Fe2CoB2 (Immm), at 5 GPa | LDA | net magnetic moment 0.67 μB per atom
Ru2Co5Ni3 (P3m1) | PBEsol | net magnetic moment 0.85 μB per atom
wolframite nickel tungstate, spins up-down-up-down | PBEsol | net magnetic moment 0.00 μB per atom
Fe2NiSi (P4/mmm) | WC | net magnetic moment 1.05 μB per atom [expt.: Fe2NiSi (inverse Heusler, Hg2CuTi type, F-43m): saturation moment per atom 1.025 μB (SQUID magnetometry)]
Pb3MnBi2O9 (P-3m1) | r2SCAN | net magnetic moment 0.22 μB per atom
chromium ditelluride (C2/m), spins up-up-down | r2SCAN | net magnetic moment 0.29 μB per atom [expt.: CrTe2 (P-3m1): saturation moment per atom 0.7 μB (magnetisation)]
Sc3VN4 (P2/c) | optPBE-vdW | net magnetic moment 0.00 μB per atom
Be5Fe (F-43m) | HSE06 | net magnetic moment 0.39 μB per atom
BaMn2Si2 (I4/mmm) | vdW-DF2 | net magnetic moment 0.00 μB per atom
MoMnF5 (C2/c) | rMS-RPBEl | net magnetic moment 0.29 μB per atom
Zr3FeSe6 (R-3) | HSE06 | net magnetic moment 0.38 μB per atom
FeCo2Sn (P4/mmm), +1.6% biaxial strain in the (001) plane, other dimensions held | PBEsol | net magnetic moment 1.34 μB per atom [expt.: FeCo2Sn (Fm-3m): saturation moment per atom 1.295 μB (film, 5 K, magnetometry)]
Co4Ni3Cu (P2/m) | PBEsol | net magnetic moment 1.05 μB per atom
Pt5Co2Sn (I4/mmm), on the lattice of Ni5Co2Sn | LDA | net magnetic moment 0.44 μB per atom
FeRhPt4 (Amm2) | LDA | net magnetic moment 0.76 μB per atom
YSc4Mn5 (P4/mmm) | PBEsol | net magnetic moment 1.12 μB per atom
FeCoPd6 (P4/mmm), at 5 GPa | r2SCAN | net magnetic moment 0.95 μB per atom
Rh2Ni7 (Fmmm) | PBEsol | net magnetic moment 0.69 μB per atom
Mn3CdTeO8 (Fdd2) | r2SCAN | net magnetic moment 0.00 μB per atom
LaCo2 (Fd-3m), spins ferromagnetic | PBEsol (remark: doubtful) | net magnetic moment 0.04 μB per atom
FeCoPd4Cu10 (C2/m) | HSE06 | net magnetic moment 0.34 μB per atom
rhombohedral chromium(III) chloride | LDA | net magnetic moment 0.75 μB per atom [expt.: saturation moment per atom 0.72 μB (in a saturating field, magnetometry)]
PdCo4Ag (F-43m) | PBEsol | net magnetic moment 1.21 μB per atom
NaFeH3 (P63/mmc), spins parallel | r2SCAN | net magnetic moment 0.39 μB per atom